When Cs2KMoF6 in Fm-3m (gap: HSE06, wavelength: 589, thickness: 500) is calculated with an independent-particle absorption spectrum (r²SCAN, shifted to HSE06's gap), the Abbe number is 77.9. We ran DFT-HSE06 on AlP in Aem2 and found that its computed smallest direct gap is 3.23 eV, its volumetric mass density is 2.21 g/cm^3 and its energy relative to competing phases is 93 meV per atom. Experiment gives AlP (F-43m) a density of 2.424 g/cm³. Experiment gives AlP (zincblende, F-43m) a smallest direct gap of 3.62 eV (298 K). When Li6AlSb3 in Imm2 is calculated with r²SCAN+rVV10, the average volume per atom is 20.6 A^3/atom. When Be3B2O3N2 in Cmc2_1 is calculated with DFT-PBE, the volumetric mass density is 3.16 g/cm^3, the energy relative to competing phases is 101 meV per atom and the cohesive energy Ec is 6.40 eV/atom. When Cs2AgHgCl6 in I4/mmm is calculated with r²SCAN+rVV10, the transport spin polarization for the optimal current direction is 0.0 %, the largest altermagnetic band splitting is 0.00 eV and the average altermagnetic (AM) splitting of opposite-spin bands is 0.000 eV. We ran DFT-r2SCAN on LiWS2 in F-43m and found that its heat of formation is -0.96 eV/atom. When CaIr3Ge2 in P6/mmm is calculated with DFT-r2SCAN, the volumetric mass density is 12.24 g/cm^3, the cohesive energy Ec is 5.76 eV/atom and the DOS at the Fermi level is 0.403 per eV per atom. We ran DFT-r2SCAN on RbK4NaO3 in P4/nmm and found that its volumetric mass density is 2.85 g/cm^3, its energy relative to competing phases is 35 meV per atom and its cohesive energy Ec is 2.68 eV/atom. When TlLuS2 in P-3m1 is calculated with DFT-HSE06, the net magnetic moment μ is 0.00 μB/atom. When GdCu2Si2 in I4/mmm is calculated with DFT-PBE, the maximum on-site magnetic moment is 6.97 μ_B, the saturation magnetic polarisation Js is 0.00 T, the abs((N_↑ − N_↓)/(N_↑ + N_↓)) at EF is 0.0 % and the energy of the lowest non-ferromagnetic order relative to the ferromagnetic state is -1 meV per magnetic atom. Experiment gives it an ordered moment of 7.2 μB (polycrystal, for Gd, 2 K, neutron powder diffraction). When Fe3Sb in P6_3/mmc is calculated with DFT-r2SCAN, the maximum on-site magnetic moment is 2.78 μ_B, the saturation magnetic polarisation Js is 1.65 T, the abs((N_↑ − N_↓)/(N_↑ + N_↓)) at EF is 34 % and the energy of the lowest non-ferromagnetic order relative to the ferromagnetic state is 46.1 meV per magnetic atom. When LiMnMo2O8 in P1 is calculated with r²SCAN+U, the volumetric mass density is 4.79 g/cm^3 and the energy relative to competing phases is 11 meV per atom. We ran r²SCAN+rVV10 on Na3TlBr4 in Pmmm and found that its Tl s-orbital contribution to the top of the valence band is 36 %. When Hg3O2I in P-1 is calculated with r²SCAN+D4, the computed smallest direct gap is 0.50 eV. We ran DFT-r2SCAN on Y3Au7In2 in Immm and found that its bulk modulus B0 is 104 GPa. We ran r²SCAN+rVV10 on MnCrSeS in Cm and found that its average volume per atom is 18.2 A^3/atom. When HfNb2B4 in Immm is calculated with DFT-r2SCAN, the heat of formation is -0.93 eV/atom. We ran DFT-r2SCAN on KTi4CO4 in R-3m and found that its heat of formation is -2.31 eV/atom. We ran DFT-r2SCAN on Y3V2N6 in I4/mmm and found that its average volume per atom is 12.2 A^3/atom. When double perovskite Ca2TiSiO6 is calculated with DFT-r2SCAN, the heat of formation is -3.28 eV/atom. When ScAgSn in P-62m is calculated with DFT-r2SCAN, the computed band gap is 0.00 eV. We ran r²SCAN+rVV10 on RbK2As7 in P-1 and found that its computed smallest direct gap is 1.70 eV. When Tl2PtBr4 in P4/mmm is calculated with r²SCAN+rVV10, the average volume per atom is 33.2 A^3/atom. We ran DFT-r2SCAN on Cs2LiAgCl4 in I-42d and found that its heat of formation is -1.79 eV/atom. When Na6Mn5Te8 in C2 is calculated with DFT-r2SCAN, the average volume per atom is 30.4 A^3/atom. We ran DFT-r2SCAN on Cd2AuScTe4 in R-3m and found that its net magnetic moment μ is 0.00 μB/atom. We ran DFT-r2SCAN on CsU2O6Cl in Cmmm and found that its shear modulus μ is 12 GPa and its Young's modulus (Y) is 31 GPa. We ran the RPA on formation and cohesion (on PBEsol's orbitals) on CsAuO2 in Cmcm and found that its random-phase-approximation (RPA) formation energy is -0.83 eV/atom and its RPA atomization energy per atom is 3.00 eV/atom. When Si3P2H6 in I2_13 is calculated with DFT-r2SCAN, the volumetric mass density is 1.04 g/cm^3, the energy relative to competing phases is 5 meV per atom and the cohesive energy Ec is 3.23 eV/atom. We ran r²SCAN+U+rVV10 on Ag2FeBr4 in Pmn21 and found that its heat of formation is -0.54 eV/atom. When Ge3B4O12 in R3 is calculated with DFT-PBE, the net magnetic moment μ is 0.00 μB/atom. We ran DFT-r2SCAN on LaY4N5 in R-3m and found that its heat of formation is -1.84 eV/atom.